Calculated properties

Compound, Space group, Method, Result, lab value
BCa₃N₃, "P4/mmm, No. 123", hybrid DFT (HSE06), calculated band gap 1.33 eV, -
D03 AlFe₃, -, OFR2, largest atomic moment 2.42 μB; magnetisation 1.54 T; size of the spin polarisation at Fermi level 43 %; lead of parallel spins over the best other order 48 meV per magnetic atom, "ordered moment 2.18 μB (for Fe), saturation magnetisation 1.1 T (293 K)"
AsCl₅Rb₂, "I4mm, No. 107", r2SCAN+rVV10, density 2.94 g/cm³; energy above competing phases 23 meV/atom; cohesive energy 3.03 eV/atom, -
Bi₂O₅, "C2/c, No. 15", DFT (r2SCAN), bulk modulus 104 GPa, -
Co₂MnSn₃, "Cmmm, No. 65", DFT (r2SCAN), shear modulus 59 GPa; Young's modulus 147 GPa, -
Ba₃F₂N₂Sr, "Cm, No. 8", DFT (r2SCAN), volume 21.9 Å³/atom, -
Al₄FeGe₂Y₂, "I4/mmm, No. 139", DFT (r2SCAN), volume 18.6 Å³/atom, -
D019 InSc₃, -, DFT (r2SCAN), formation energy -0.38 eV/atom, -
BaC₂O₆Zn (101̄4) surface, "R3̄, No. 148", r2SCAN+rVV10, ionization potential 6.21 eV, -
BeS₅Zn₄, "I4̄m2, No. 119", r2SCAN+rVV10, shear modulus 40 GPa; Young's modulus 103 GPa, -
FeNaO₈Ti₃, "Cm, No. 8", r2SCAN+U, formation energy -2.86 eV/atom, -
tetragonal O₃SnSr, -, AFQMC on cohesion (against r2SCAN), correction by AFQMC to the cohesive energy -0.01 eV per atom, -
DyNiSn, "Pnma, No. 62", DFT (r2SCAN), formation energy -0.71 eV/atom, -
MoO₅U, "Pcca, No. 54", r2SCAN+U, largest atomic moment 0.89 μB; magnetisation 0.00 T; lead of parallel spins over the best other order -6 meV per magnetic atom, -
CrFeAs, P-62m, DFT (r2SCAN), bulk modulus 79 GPa, -
YbPtIn, P-62m, DFT (r2SCAN), magnetic moment 0.00 μB/atom, -
AlOTi₃ (131) surface, "Cmcm, No. 63", DFT (r2SCAN), surface energy 2.02 J/m2, -
F₆GeMg, "R3̄, No. 148", DFT (r2SCAN), magnetic moment 0.00 μB/atom, -
TbZn (110) surface, "Pm3̄m, No. 221", DFT (PBEsol), surface energy 1.14 J/m2, -
MgOY₂, "R3̄m, No. 166", DFT (PBEsol), density 4.34 g/cm³; energy above competing phases 125 meV/atom; states at Fermi level 0.77 per eV per atom, -
B₆Ta₂Zr, "P6/mmm, No. 191", DFT (r2SCAN), shear strain at the peak stress 30 %; ideal shear strength of the (001) planes along a 37.1 GPa, -
Fe₄Si, "I4/m, No. 87", DFT (r2SCAN), formation energy -0.12 eV/atom, -
Ca3AlN3, P21/c, an optimally tuned hybrid (PBE-based), "calculated excess of the least direct gap over the band gap, by the optimally tuned hybrid 0.13 eV; tuned share of exact exchange at short range 19.3 %; spread of the Wannier function that it's tuned on 2.07 Å²", -
spinel Ag₂MoO₄, -, DFT (r2SCAN), magnetic moment 0.00 μB/atom, -